| Compound | Symmetry | Theory | G_iso [GPa] | Young's modulus of a randomly oriented polycrystal [GPa] | Isotropic Poisson ratio ν | Stiffness matrix element C11 [GPa] | Stiffness matrix element C12 [GPa] | Stiffness matrix element C13 [GPa] | measured |
|---|---|---|---|---|---|---|---|---|---|
| layered LiCoO2 | R-3m | r2SCANh | 108 | 268 | 0.237 | 423 | 110 | 67.2 | shear modulus 80 GPa (pulse-echo ultrasound), Young's modulus 198 GPa (pulse-echo ultrasound), Poisson's ratio 0.24 (pulse-echo ultrasound) |
| alpha-Sr₃(PO₄)₂ | - | optB86b-vdW | 49.7 | 127 | 0.278 | 157 | 63.1 | 54.6 | - |